Relaxed structures from a DFT study of Mg on Zr's site in ZrO2 (Pca21)

They can include metastable forms and reference structures, such as a clean host or a free molecule. Learned potentials proposed many of the starting structures, and made any amorphous part.

A periodic cell (MgO64Zr31, charge +1, atomic moments summing to 0.9 μB), relaxed in r2SCAN with forces of up to 0.20 eV/Å left:
96
Lattice="10.5722 0 0 5.2861 -10.1442 0 5.2861 0 -10.1948" pbc="T T T"
Zr 18.659 -6.253 -10.181
Zr 13.437 -6.129 -10.07
O 11.849 -7.736 -9.762
O 11.972 -0.18 -8.954
O 19.872 -9.962 -8.946
O 14.641 -9.939 -8.947
O 11.982 -5.198 -8.855
O 17.288 -5.25 -8.908
O 14.638 -4.876 -8.912
O 9.337 -4.822 -8.923
O 6.706 -0.194 -8.911
O 16.61 -7.931 -8.414
O 11.399 -7.835 -8.384
O 8.71 -7.24 -8.403
O 5.992 -2.88 -8.379
O 11.287 -2.858 -8.401
O 8.627 -2.151 -8.363
O 13.921 -2.187 -8.367
O 13.966 -7.251 -8.322
Zr 13.117 -9.026 -7.665
Zr 18.376 -8.973 -7.707
Zr 7.745 -3.84 -7.653
Zr 10.422 -1.187 -7.678
Zr 5.136 -1.131 -7.715
Zr 15.731 -6.269 -7.623
Zr 10.355 -6.099 -7.608
Zr 13.056 -3.844 -7.604
O 14.467 -9.954 -6.383
O 9.19 -9.94 -6.401
O 6.509 -5.255 -6.355
O 9.137 -4.861 -6.357
O 14.43 -4.894 -6.365
O 6.533 -0.177 -6.389
O 11.829 -0.183 -6.423
O 11.774 -5.231 -6.321
O 12.512 -7.95 -5.866
O 9.877 -7.262 -5.875
O 4.594 -2.2 -5.862
O 7.243 -7.967 -5.84
O 15.18 -7.261 -5.797
O 7.226 -2.881 -5.81
O 12.502 -2.883 -5.809
O 9.887 -2.188 -5.842
Zr 13.427 -1.204 -5.175
Zr 16.043 -8.975 -5.128
Zr 10.768 -8.949 -5.132
Zr 8.09 -6.282 -5.096
Zr 13.375 -6.257 -5.105
Zr 5.45 -3.886 -5.104
Zr 8.119 -1.197 -5.105
Zr 10.731 -3.859 -5.04
O 9.367 -9.989 -3.866
O 12.01 -0.243 -3.9
O 14.673 -9.969 -3.84
O 6.731 -5.267 -3.818
O 12.018 -5.27 -3.794
O 9.373 -4.939 -3.808
O 14.649 -4.897 -3.826
O 6.724 -0.209 -3.835
O 6.068 -7.982 -3.257
O 11.278 -7.963 -3.296
O 8.641 -7.307 -3.282
O 13.953 -7.294 -3.281
O 6.005 -2.91 -3.255
O 3.365 -2.204 -3.306
O 8.677 -2.238 -3.311
O 11.287 -2.895 -3.234
Zr 7.817 -9.098 -2.71
Zr 13.057 -8.997 -2.576
Zr 5.147 -6.277 -2.603
Zr 7.792 -3.907 -2.563
Zr 13.073 -3.894 -2.551
Zr 5.135 -1.218 -2.559
Zr 10.404 -6.282 -2.538
Zr 10.429 -1.161 -2.527
O 14.345 -10.055 -1.338
O 9.13 -9.94 -1.301
O 11.795 -5.279 -1.253
O 3.896 -4.925 -1.268
O 9.188 -4.855 -1.258
O 6.468 -0.186 -1.284
O 1.269 -0.045 -1.335
O 6.548 -5.389 -1.236
O 12.47 -7.92 -0.768
O 4.54 -7.397 -0.829
O 9.652 -7.336 -0.745
O 1.945 -2.864 -0.741
O 7.23 -2.928 -0.744
O 4.572 -2.187 -0.731
O 9.898 -2.163 -0.703
Mg 5.231 -9.19 -0.116
Zr 10.736 -8.967 -0.027
Zr 5.46 -3.877 -0.03
Zr 10.765 -3.866 -0.014
Zr 8.076 -1.195 -0.006
Zr 2.761 -1.138 -0.016

A periodic cell (MgO128Zr63, charge +1, atomic moments summing to 0.9 μB), relaxed in r2SCAN:
192
Lattice="0 10.1442 10.1948 0 10.1442 -10.1948 -10.5722 10.1442 0" pbc="T T T"
O -1.269 10.326 -8.91
O -3.864 15.038 -8.91
O -6.503 15.409 -8.909
O -9.164 20.087 -8.889
O -1.886 13.058 -8.373
O -7.224 18.11 -8.364
Zr -0.165 8.993 -7.679
Zr -2.771 11.323 -7.682
Zr -5.449 14.037 -7.644
Zr -8.092 16.414 -7.641
O -1.412 10.347 -6.364
O -4.079 15.036 -6.359
O -6.719 15.403 -6.355
O -9.349 20.117 -6.364
O -0.713 13.029 -5.86
O -8.657 22.491 -5.856
O -0.704 7.965 -5.813
O -3.347 12.336 -5.827
O -5.997 13.027 -5.818
O -8.638 17.402 -5.8
O -3.368 17.413 -5.813
O -6.001 18.095 -5.818
Zr -2.471 8.962 -5.107
Zr -5.097 11.334 -5.128
Zr -7.775 14.025 -5.098
Zr -2.498 14.024 -5.086
Zr -10.416 16.414 -5.101
Zr -5.136 16.395 -5.088
Zr -7.773 19.099 -5.09
Zr -10.413 21.479 -5.097
O -6.505 10.315 -3.854
O -1.217 5.26 -3.816
O -3.865 9.955 -3.825
O -1.223 10.331 -3.816
O -9.149 15.026 -3.808
O -3.872 15.02 -3.809
O -6.51 15.377 -3.803
O -1.222 15.384 -3.807
O -9.153 20.099 -3.816
O -3.854 20.09 -3.813
O -6.504 20.466 -3.815
O -9.141 25.182 -3.791
O -1.939 7.949 -3.268
O -4.597 12.33 -3.276
O -7.245 13.004 -3.253
O -1.938 13.015 -3.28
O -4.587 17.4 -3.261
O -7.227 18.081 -3.267
O -1.915 18.075 -3.293
O -9.867 22.488 -3.28
O -7.222 23.165 -3.272
O -9.87 17.39 -3.242
Zr -8.053 11.202 -2.696
Zr -0.144 3.881 -2.591
Zr -0.173 8.959 -2.554
Zr -2.817 11.324 -2.557
Zr -2.81 16.397 -2.556
Zr -2.794 6.249 -2.535
Zr -5.443 8.937 -2.547
Zr -5.484 14.014 -2.536
Zr -0.163 14.034 -2.533
Zr -8.088 16.389 -2.548
Zr -5.454 19.105 -2.544
Zr -8.099 21.473 -2.55
O -1.398 5.216 -1.257
O -4.078 9.956 -1.271
O -1.443 10.332 -1.269
O -6.726 10.357 -1.289
O -4.092 15.003 -1.255
O -1.44 15.407 -1.261
O -9.369 20.095 -1.269
O -4.106 20.123 -1.266
O -1.5 20.382 -1.313
O -6.735 20.475 -1.27
O -9.324 14.913 -1.223
O -6.691 15.433 -1.248
O -9.363 25.186 -1.25
O -0.718 2.737 -0.794
O -3.352 7.258 -0.716
O -0.718 7.946 -0.719
O -6.004 7.969 -0.725
O -3.424 12.364 -0.743
O -6.221 12.952 -0.727
O -0.739 13.019 -0.725
O -8.64 17.371 -0.715
O -3.357 17.4 -0.737
O -6.002 18.112 -0.709
O -0.689 18.114 -0.697
O -8.651 22.488 -0.728
O -3.307 22.488 -0.72
O -5.99 23.175 -0.724
O -8.648 27.589 -0.731
Mg -0.035 0.938 -0.076
Zr -2.498 3.901 0.026
Zr -5.142 6.265 -0.008
Zr -7.816 9.007 -0.003
Zr -2.491 8.963 -0.001
Zr -5.13 11.322 -0.012
Zr -2.493 14.04 0.008
Zr -10.401 16.408 -0.006
Zr -5.104 16.419 -0.009
Zr -7.779 19.106 -0.005
Zr -2.497 19.107 0.013
Zr -10.417 21.476 -0.004
Zr -5.135 21.479 0
Zr -7.773 24.183 0.004
Zr -10.416 26.553 0.017
Zr -7.721 14.155 0.136
O -9.302 12.565 0.434
O -1.24 5.316 1.287
O -3.88 9.961 1.271
O -6.512 10.341 1.275
O -1.231 10.344 1.273
O -3.871 15.034 1.295
O -6.521 15.419 1.296
O -1.222 15.398 1.285
O -9.152 20.116 1.266
O -3.884 20.105 1.274
O -6.512 20.483 1.264
O -9.142 25.177 1.291
O -9.171 15.096 1.353
O -4.59 7.266 1.824
O -1.96 7.984 1.84
O -4.583 12.341 1.809
O -9.746 12.46 1.813
O -1.941 13.027 1.833
O -9.876 17.441 1.817
O -4.58 17.41 1.82
O -7.233 18.119 1.839
O -1.935 18.084 1.831
O -9.866 22.485 1.827
O -4.549 22.497 1.813
O -7.213 23.172 1.824
O -9.868 27.544 1.843
O -7.198 13.044 1.89
Zr -0.172 8.98 2.538
Zr -8.046 11.267 2.548
Zr -2.815 11.329 2.545
Zr -5.437 19.117 2.528
Zr -8.093 21.476 2.535
Zr -0.224 4.032 2.601
Zr -2.836 6.291 2.553
Zr -5.453 8.955 2.55
Zr -5.436 14.021 2.588
Zr -0.161 14.04 2.551
Zr -8.106 16.45 2.601
Zr -2.804 16.404 2.557
O -1.449 5.286 3.845
O -4.069 9.961 3.828
O -6.704 10.326 3.834
O -1.424 10.348 3.828
O -6.723 15.403 3.843
O -1.429 15.403 3.835
O -9.35 20.108 3.802
O -4.045 20.102 3.81
O -6.69 20.482 3.805
O -9.359 25.172 3.839
O -4.068 15.03 3.853
O -9.384 15.068 3.88
O -0.71 7.963 4.364
O -3.352 12.342 4.372
O -5.989 13.026 4.406
O -0.7 13.036 4.395
O -8.654 17.418 4.393
O -3.353 17.407 4.384
O -5.99 18.087 4.354
O -8.629 22.462 4.385
Zr -7.741 19.094 5.045
Zr -2.471 8.96 5.097
Zr -5.114 11.326 5.113
Zr -7.781 14.03 5.105
Zr -2.481 14.037 5.102
Zr -5.124 16.397 5.109
Zr -10.417 21.469 5.08
Zr -10.431 16.435 5.156
O -9.149 20.057 6.312
O -1.201 10.331 6.373
O -3.849 15.026 6.393
O -6.499 15.402 6.388
O -4.569 12.333 6.93
O -1.903 13.013 6.939
O -4.573 17.395 6.939
O -7.217 18.104 6.903
O -9.808 22.46 6.948
O -9.869 17.411 6.955
Zr -2.795 11.305 7.646
Zr -5.446 14.03 7.645
Zr -0.154 8.988 7.681
Zr -8.09 16.412 7.656
O -4.071 15.032 8.935
O -6.718 15.408 8.935
O -9.304 20.251 8.877

A periodic cell (MgO64Zr31, charge +1, net moment 1 μB), relaxed in HSE06 with forces of up to 0.11 eV/Å left:
96
Lattice="10.5722 0 0 5.2861 -10.1442 0 5.2861 0 -10.1948" pbc="T T T"
Zr 18.63 -6.238 -10.161
Zr 13.363 -1.193 -10.192
Zr 13.432 -6.148 -10.051
O 11.852 -7.711 -9.755
O 11.985 -0.162 -8.955
O 14.649 -9.95 -8.95
O 19.883 -9.984 -8.933
O 11.996 -5.181 -8.854
O 17.302 -5.232 -8.906
O 14.651 -4.899 -8.908
O 9.349 -4.842 -8.92
O 6.717 -0.203 -8.906
O 16.617 -7.912 -8.433
O 11.437 -7.816 -8.386
O 8.7 -7.247 -8.41
O 5.999 -2.871 -8.386
O 11.294 -2.839 -8.419
O 8.64 -2.168 -8.383
O 13.932 -2.21 -8.388
O 13.989 -7.264 -8.323
Zr 13.112 -9.02 -7.665
Zr 18.376 -8.966 -7.698
Zr 10.42 -1.188 -7.67
Zr 5.134 -1.14 -7.7
Zr 15.725 -6.272 -7.605
Zr 10.354 -6.119 -7.604
Zr 7.75 -3.831 -7.639
Zr 13.051 -3.845 -7.599
O 9.174 -9.955 -6.395
O 14.456 -9.964 -6.382
O 6.495 -5.235 -6.352
O 9.12 -4.882 -6.355
O 14.412 -4.907 -6.363
O 6.515 -0.157 -6.388
O 11.811 -0.169 -6.425
O 11.756 -5.221 -6.32
O 7.23 -7.948 -5.858
O 12.51 -7.94 -5.862
O 9.867 -7.28 -5.888
O 4.579 -2.213 -5.871
O 9.872 -2.203 -5.854
O 15.173 -7.267 -5.795
O 7.213 -2.859 -5.827
O 12.489 -2.866 -5.83
Zr 13.423 -1.207 -5.165
Zr 16.048 -8.971 -5.122
Zr 10.771 -8.945 -5.119
Zr 8.096 -6.288 -5.09
Zr 13.372 -6.261 -5.09
Zr 5.452 -3.877 -5.101
Zr 8.121 -1.194 -5.1
Zr 10.731 -3.86 -5.038
O 9.377 -10 -3.86
O 12.022 -0.225 -3.908
O 14.684 -9.981 -3.841
O 6.736 -5.259 -3.813
O 12.034 -5.251 -3.79
O 9.383 -4.947 -3.806
O 14.667 -4.903 -3.828
O 6.738 -0.191 -3.834
O 6.082 -7.966 -3.268
O 11.293 -7.94 -3.306
O 8.654 -7.323 -3.3
O 13.971 -7.297 -3.27
O 6.013 -2.895 -3.274
O 11.297 -2.878 -3.253
O 3.372 -2.218 -3.318
O 8.679 -2.247 -3.322
Zr 7.82 -9.106 -2.715
Zr 13.057 -8.987 -2.565
Zr 5.154 -6.263 -2.616
Zr 7.79 -3.898 -2.552
Zr 10.394 -6.282 -2.53
Zr 13.067 -3.888 -2.537
Zr 5.131 -1.222 -2.549
Zr 10.425 -1.164 -2.525
O 14.34 -10.061 -1.335
O 9.118 -9.956 -1.301
O 3.872 -4.954 -1.269
O 9.161 -4.869 -1.253
O 6.456 -0.164 -1.286
O 1.269 -0.061 -1.346
O 6.522 -5.375 -1.235
O 11.765 -5.26 -1.246
O 12.487 -7.907 -0.77
O 4.558 -7.431 -0.827
O 9.657 -7.342 -0.756
O 7.214 -2.909 -0.76
O 4.562 -2.212 -0.755
O 1.931 -2.859 -0.745
O 9.885 -2.174 -0.721
Mg 5.277 -9.217 -0.083
Zr 10.739 -8.959 -0.018
Zr 5.459 -3.88 -0.019
Zr 10.751 -3.858 -0.003
Zr 2.766 -1.148 -0.013

A periodic cell (MgO64Zr31, charge +1, net moment 1 μB), relaxed in DD-RSH-CAM with forces of up to 0.12 eV/Å left:
96
Lattice="10.5722 0 0 5.2861 -10.1442 0 5.2861 0 -10.1948" pbc="T T T"
Zr 16.028 -3.852 -10.185
Zr 8.049 -1.152 -10.191
Zr 13.363 -1.195 -10.177
Zr 18.609 -6.236 -10.143
Zr 13.431 -6.159 -10.027
O 11.871 -7.708 -9.745
O 14.669 -9.965 -8.935
O 19.904 -10.001 -8.926
O 17.32 -5.211 -8.897
O 9.373 -4.862 -8.914
O 14.674 -4.923 -8.902
O 6.735 -0.193 -8.898
O 12.008 -0.142 -8.949
O 12.021 -5.164 -8.844
O 16.636 -7.89 -8.456
O 11.461 -7.801 -8.378
O 8.714 -7.264 -8.429
O 6.013 -2.853 -8.408
O 11.308 -2.817 -8.441
O 8.656 -2.191 -8.408
O 13.95 -2.236 -8.417
O 14.013 -7.282 -8.333
Zr 13.11 -9.014 -7.656
Zr 18.382 -8.962 -7.688
Zr 10.423 -1.193 -7.656
Zr 5.138 -1.142 -7.691
Zr 15.727 -6.281 -7.587
Zr 10.36 -6.131 -7.59
Zr 7.752 -3.825 -7.627
Zr 13.055 -3.837 -7.586
O 9.148 -9.974 -6.386
O 14.432 -9.982 -6.372
O 9.097 -4.906 -6.355
O 14.385 -4.927 -6.359
O 6.494 -0.14 -6.382
O 11.785 -0.148 -6.419
O 6.471 -5.214 -6.344
O 11.731 -5.201 -6.311
O 7.214 -7.925 -5.882
O 12.504 -7.925 -5.87
O 9.852 -7.297 -5.905
O 7.199 -2.837 -5.85
O 12.469 -2.841 -5.855
O 4.562 -2.233 -5.897
O 9.854 -2.227 -5.878
O 15.163 -7.286 -5.808
Zr 13.424 -1.217 -5.156
Zr 16.044 -8.968 -5.11
Zr 10.772 -8.937 -5.114
Zr 8.093 -6.293 -5.08
Zr 13.369 -6.268 -5.076
Zr 5.448 -3.868 -5.094
Zr 8.119 -1.2 -5.084
Zr 10.728 -3.853 -5.025
O 12.051 -0.203 -3.908
O 9.396 -10.011 -3.848
O 14.706 -10 -3.834
O 6.756 -5.246 -3.805
O 12.058 -5.229 -3.784
O 9.403 -4.962 -3.8
O 14.689 -4.917 -3.829
O 6.756 -0.173 -3.832
O 6.098 -7.949 -3.282
O 11.305 -7.917 -3.327
O 8.669 -7.343 -3.325
O 13.987 -7.315 -3.282
O 6.029 -2.874 -3.301
O 11.313 -2.853 -3.276
O 8.69 -2.267 -3.341
O 3.386 -2.236 -3.34
Zr 7.832 -9.11 -2.707
Zr 13.048 -8.984 -2.558
Zr 5.16 -6.254 -2.622
Zr 10.39 -6.287 -2.515
Zr 7.792 -3.892 -2.538
Zr 13.069 -3.88 -2.525
Zr 5.135 -1.23 -2.535
Zr 10.427 -1.165 -2.51
O 14.321 -10.068 -1.33
O 9.099 -9.982 -1.293
O 3.842 -4.977 -1.264
O 6.432 -0.145 -1.28
O 1.249 -0.05 -1.348
O 6.489 -5.359 -1.223
O 11.737 -5.241 -1.239
O 9.132 -4.887 -1.243
O 12.476 -7.887 -0.794
O 4.541 -7.447 -0.845
O 9.646 -7.358 -0.774
O 7.195 -2.885 -0.785
O 1.914 -2.839 -0.765
O 4.544 -2.24 -0.783
O 9.864 -2.195 -0.749
Mg 5.295 -9.211 -0.058
Zr 10.734 -8.953 0.001
Zr 5.459 -3.877 -0.003
